First-principles data

## phenacite-type Ge3N4
GGA-PBEsol results
V/N: 12.4 Å³/atom

## Al2NP [No. 160], under biaxial strain of -3% in the (0001) plane
GGA-PBEsol results
V/N: 14.3 Å³/atom

## HfZrIn [I4mm]
r²SCAN results
V/N: 22.3 Å³/atom

## Ba4SbSe2Br [No. 139]
optB88-vdW results
V/N: 39.9 Å³/atom

## ScRuRh2B [No. 123]
revTPSS results
V/N: 13.6 Å³/atom

## Ba2CrTaO6 [No. 225]
r²SCAN results
remark: not the ground state
V/N: 13.1 Å³/atom

## PdZn2 [No. 164]
r²SCAN results
V/N: 14.4 Å³/atom

## SrCu [No. 63]
HSE results
V/N: 29.7 Å³/atom

## Rb2H2Te [No. 15], under biaxial strain of +1.6% in the (100) plane
PET-OMat-S (machine-learned potential) results
V/N: 32.6 Å³/atom

## AlBP2 [No. 160]
GGA-PBEsol results
V/N: 15.8 Å³/atom

## Pb2AsI [R3m]
MACE-MPA-0 (machine-learned potential) results
V/N: 34.7 Å³/atom

## Al4P3Sb [No. 160], +1.2% [0001] uniaxial strain
PET-MAD-S 1.6 (machine-learned potential) results
V/N: 22.7 Å³/atom

## Ga2AlPAs2 [P3m1], at 8 GPa
r²SCAN results
V/N: 20.2 Å³/atom

## InCu2Bi [No. 6], under 8 GPa
HSE results
V/N: 17.9 Å³/atom

## KNO2 [No. 8]
MS-B86bl results
V/N: 20.9 Å³/atom
observed: volume = 18.41 Å³/atom (diffraction)

## HfIn2Al [No. 119]
r²SCAN results
V/N: 20.4 Å³/atom

## 2H-WS2 [No. 194], under biaxial strain of +0.75% in the (0001) plane
vdW-DF3-opt2 results
V/N: 18.1 Å³/atom
observed: unstrained WS2 (P63/mmc): volume = 17.68 Å³/atom (diffraction)

## FeNi2Te4 [No. 12]
rev-vdW-DF2 results
V/N: 19.9 Å³/atom

## InGaAl2Sb4 [I-4]
r²SCAN results
V/N: 30.6 Å³/atom

## Mg2Cd2HgTe5 [R3m]
HSEsol+SOC results
V/N: 33.5 Å³/atom

## Cr2Mn [Cmcm], +0.8% biaxial strain in the (010) plane
HSE results
V/N: 11.0 Å³/atom

## ZnSe [No. 160]
SevenNet-0 (machine-learned potential) results
V/N: 23.7 Å³/atom
observed: ZnSe (F-43m): volume = 22.76 Å³/atom (diffraction)

## Hf2AlSi2 [No. 71]
r2SCAN+SOC results
V/N: 16.6 Å³/atom

## YRhPtPd [No. 47]
LDA results
V/N: 16.0 Å³/atom